DFT results

[HSE] LiNi5P [P4/mmm, #123], [110] axis strained uniaxially by +4.5% (remark: doubtful: the cells may be in different spin or electronic states, so their differences needn't come from the stated change): net magnetization = 0.16 μ_B/atom
[r²SCAN] B2Fe5Si [I4/mcm, #140], [100] axis strained uniaxially by +1.6%: net magnetization = 1.41 μ_B/atom; vs observed: unstrained B2Fe5Si (tetragonal Cr5B3 type, I4/mcm): saturation moment per atom 1.133 μB (ceramic, 5 K, SQUID magnetometry)
[r²SCAN] Cu6MnNi5 [Immm, #71]: net magnetization = 0.50 μ_B/atom
[HSE06+D3(BJ)] VW3Se7Te [P3m1]: net magnetization = 0.08 μ_B/atom